Computed values

Within rSCAN, SrCuBiS3 (Cmcm) is found to have a theoretical E_g^dir of 1.889 eV.
Within DFT-HSE06, MgAl2Se4 (P-42m) is found to have a theoretical E_g^dir of 3.209 eV.
Within HSE06+D3(BJ), GeInSbSe (P3m1) (at the lattice parameters of GeGaSbSe) is found to have a theoretical E_g^dir of 0.664 eV.
Within DFT-HSE06, Mg3ZnS3Se (P3m1) is found to have a theoretical E_g^dir of 3.349 eV.
Within PBEsol0, Mg3ZnSe2Te2 (R3m) (at the lattice parameters of Cd3ZnSe2Te2) is found to have a theoretical E_g^dir of 2.711 eV.
Within GFN1-xTB (tight binding), 3R-WSe2 (R3m) (remark: doubtful: it relaxed to a cell whose proportions differ from the given one's by over 8%) is found to have a theoretical E_g^dir of 2.025 eV. Experiment gives WSe2 (P63/mmc) a smallest direct gap of 1.69 eV (as the energy of the A exciton, extrapolated to 0 K, by reflectance contrast spectroscopy, on a flake 20 nm thick).
GaAl2N3 (Imm2) (+1.5% strain along the [001] axis, no transverse cell relaxation) was studied in DFT-HSE06, where its theoretical E_g^dir equals 4.452 eV. Experiment gives GaAl2N3 (alloy, P63mc) a band gap of 4.87 eV (film, optical transmittance and reflectance).
Na2LiInI4 (I4/mmm) was studied in DFT-HSE06, where its theoretical E_g^dir equals 2.225 eV.
magnesium chloride (P63mc) was studied in HSE06+D3(BJ), where its theoretical E_g^dir equals 7.073 eV. In the lab, MgCl2 (R-3m) shows a band gap of 7.5 eV (estimated from Cl K X-ray emission and absorption spectra).
ferroelectric orthorhombic zirconia (biaxially strained by +1% in the (010) plane) was studied in DSH, where its theoretical E_g^dir equals 6.584 eV. In the lab, unstrained ZrO2 (monoclinic, P21/c) shows a smallest direct gap of 5.3 eV (electron energy loss spectroscopy).
bismuth oxyselenide (I4/mmm) (under biaxial strain of +3% in the (100) plane, other dimensions fixed) was studied in HISS, where its theoretical E_g^dir equals 2.088 eV, its E_strain equals 19.67 meV per atom and its average in-plane stress (tensile positive) equals 5.415 GPa.
Cd4S3Te (Cm) (-1.5% strain applied along the [100] axis) was studied in HSEsol+SOC, where its theoretical E_g^dir equals 1.177 eV, its E_strain equals 0.896 meV per atom and its stress along the uniaxial loading direction (positive for tension) equals -0.706 GPa.
Within DFT-HSE06, LiNbO3-type ZnGeO3 (R3c) (-1% uniaxial strain along [11-20]) is found to have a theoretical E_g^dir of 3.701 eV.
Ca2SSe (R-3m) (biaxially strained by +0.75% in the (0001) plane) was studied in DFT-HSE06, where its theoretical E_g^dir equals 4.045 eV.
Within r2SCAN+SOC, In2B4As3Sb3 (P3m1) (remark: doubtful: the gap is so narrow that the bands may be crossed or inverted) is found to have a theoretical E_g^dir of 0.051 eV.
MgZnO2 (P-4m2) (-1% strain applied along the [001] axis) was studied in B3LYP, where its theoretical E_g^dir equals 4.112 eV. In experiments on MgZnO2 (alloy, P63mc), the band gap is 4.5 eV (film).
Within DFT-HSE06, monoclinic Cu2SiS3 (Cc) (-1.5% biaxial strain in the (001) plane) is found to have a theoretical E_g^dir of 2.427 eV. In experiments on unstrained Cu2SiS3 (Cc), the band gap is 2.56 eV (powder).
Within DFT-HSE06, CdHgZn3S5 (Imm2) (at the lattice parameters of CdHgZn3Se5) is found to have a theoretical E_g^dir of 1.706 eV.
GaP (P42/mnm) was studied in DFT-HSE06, where its theoretical E_g^dir equals 2.115 eV. Experimentally, GaP (F-43m) has a smallest direct gap of 2.9 eV (300 K).
Within RS-DDH, 3R-molybdenum disulfide (+2.4% [1-100]/[0001] shear strain) is found to have a theoretical E_g^dir of 2.213 eV.
Within r2SCAN-L, In3GaSe3S (Cm) (+1.5% strain applied along the [001] axis) is found to have a theoretical E_g^dir of 0.788 eV.
baddeleyite-type TaNO was studied in DFT-HSE06, where its theoretical E_g^dir equals 3.375 eV. Experimentally, it has a smallest direct gap of 2.67 eV (powder, optical).
rutile GeO2 (P42/mnm) was studied in DFT-r2SCAN, where its theoretical E_g^dir equals 2.513 eV. As measured, it has a band gap of 4.68 eV (rutile, 10 K, optical absorption).
Within DFT-HSE06, Na2YInO4 (P2/m) is found to have a theoretical E_g^dir of 4.228 eV, a G_Hill of 57.26 GPa, an E_VRH of 143.1 GPa, a polycrystalline Poisson's ratio ν (Hill average) of 0.250, a longitudinal sound speed in the polycrystalline material of 5.877 km s⁻¹ and a shear sound speed (polycrystalline) of 3.394 km s⁻¹.
Within DD-RSH-CAM, α-N (Pa-3) (at 1 GPa) is found to have a theoretical E_g^dir of 14.81 eV. As measured, N2 (Pa-3) has an optical gap of 8.5 eV (film, 6 K, VUV absorption).
Within TASK, Al6PAs5 (P3m1) (on the lattice of Ga6PAs5) is found to have a theoretical E_g^dir of 3.244 eV.
CdHg2Zn2Se5 (R3m) (biaxially strained by +2.4% in the (0001) plane) was studied in DFT-HSE06, where its theoretical E_g^dir equals 0.793 eV.
TlCdRhI6 (P312) was studied in DFT-HSE06, where its theoretical E_g^dir equals 2.144 eV.
Within PBE0, Pb3HgSTe3 (R3m) is found to have a theoretical E_g^dir of 1.573 eV.
AuSiAs (R3m) (+1.5% uniaxial strain along [11-20]) was studied in DD-RSH-CAM, where its theoretical E_g^dir equals 1.937 eV.
In3AlSb3As (Cm) was studied in DFT-r2SCAN, where its theoretical E_g^dir equals 0.423 eV.
Within DFT-r2SCAN, Be2PN3 (Cmc21) (+0.75% strain applied along the [001] axis) is found to have a theoretical E_g^dir of 5.726 eV.